Simulation summary

RuCo in Cmmm
functional: PBEsol
density: 10.77 g/cm³
mean distance to the nearest neighbour: 2.507 Å
lattice constant a: 2.691 Å
lattice constant b: 4.334 Å
lattice constant c: 4.231 Å
shortest distance from Ru to another atom: 2.507 Å

Ru6CoNiSi4 in Pm
functional: PET-OMat-S (machine-learned potential)
lowest optical phonon at the zone centre (negative if imaginary): 118.7 cm⁻¹

SnGeTe4 in Cmc21, +1.5% biaxial strain in the (010) plane
functional: rev-vdW-DF2
lattice constant a: 4.324 Å
lattice constant b: 14.35 Å
lattice constant c: 12.12 Å
density: 6.196 g/cm³
mean distance to the nearest neighbour: 2.822 Å
shortest distance from Sn to its first shell of neighbours: 2.929 Å

wurtzite GaAs in P6₃mc
functional: PBEsol
volume: 23.0 Å³ per atom
experiment: GaAs (F-43m): volume = 22.59 Å³/atom (diffraction)

SrAl₂ZrO₆ in P4/mmm
functional: rigid-ion Morse (force field)
remark: without LO-TO splitting
top optical phonon: 885 cm⁻¹

corundum-type Cr₂O₃, +1.5% uniaxial deformation along [112̄0]
functional: rigid-ion Morse (force field)
volume: 9.9 Å³ per atom
experiment: unstrained Cr2O3 (R-3c): volume = 9.62 Å³/atom (diffraction)

ZnSnN₂ in R3m
functional: LDA
energy of formation: -0.12 eV per atom

ordered In₀.₅Sc₀.₅N in R3m
functional: PET-OMat-S (machine-learned potential)
volume: 15.4 Å³ per atom

CsAg₃O₂ in P3̄m1, +1.6% equibiaxial strain in (0001)
functional: HSE06@PBE
calculated band gap: 2.56 eV

Ga₂AlBN₄ in Pm
functional: vdW-DF
hole mass (harmonic mean over directions): 0.632 m_e

B₂Te₅ in I4/m
functional: revPBE
hole mass (harmonic mean over directions): 0.302 m_e

AlSb in F4̄3m, -0.8% uniaxial deformation along [110]
functional: PBE
density: 4.126 g/cm³
mean distance to the nearest neighbour: 2.686 Å
shortest distance from Sb to its first shell of neighbours: 2.686 Å
longest distance from Sb to its first shell of neighbours: 2.692 Å
mean transverse strain: 0.195 %
experiment: unstrained AlSb (sphalerite, F-43m): density = 4.218 g/cm³

Al2SeS in P3m1, +1.6% biaxial strain in the (0001) plane
functional: HSE06
calculated smallest direct gap: 2.944 eV

Ag2ClF in P4/mmm
functional: PBE
remark: without LO-TO splitting
top optical phonon: 237 cm⁻¹

CdSn3O4, sheet, -1% uniaxial strain in its plane, at right angles to a shortest lattice vector
functional: LDA
energy relative to the unstrained cell: 0.811 meV/atom
uniaxial stress, positive in tension: -0.689 N/m

zincblende InSb in F4̄3m
functional: PBE
volume: 36.2 Å³ per atom
experiment: volume = 33.85 Å³/atom (diffraction)

ZrGeO₄ in I4̄m2
functional: LDA
volume: 12.2 Å³ per atom
experiment: ZrGeO4 (I41/a): volume = 10.41 Å³/atom (diffraction)

Ca₄NSbBr₂ in I4̄m2
functional: PET-OMAD-S (machine-learned potential)
volume: 25.7 Å³ per atom

Sn₂Ge₃C₇ in P3m1
functional: PBEsol
energy of formation: 1.00 eV per atom

Mg₂Zn₃SeTe₄ in Imm2
functional: PET-MAD-S 1.6 (machine-learned potential)
bulk modulus: 44 GPa

Hf₂ZrTiO₈ in I4̄2m
functional: rSCAN
remark: doubtful: it includes the strain energy of another functional's geometry
energy of formation: -3.66 eV per atom

β-BeO, +2% equibiaxial strain in (001)
functional: PBEsol
static permittivity: 7.2
experiment: unstrained BeO (P63mc): static permittivity = 6.7 (at 10 GHz)

AlBN₂ in P3m1
functional: r2SCAN
lattice constant a: 2.841 Å
lattice constant c: 18.68 Å
density: 3.348 g/cm³
mean distance to the nearest neighbour: 1.664 Å
shortest distance from N to its first shell of neighbours: 1.517 Å
longest distance from N to its first shell of neighbours: 1.887 Å

Hf₃TiS₄Se₄ in P3m1
functional: PET-MAD-S 1.6+D3(BJ) (machine-learned potential)
remark: without LO-TO splitting
top optical phonon: 331 cm⁻¹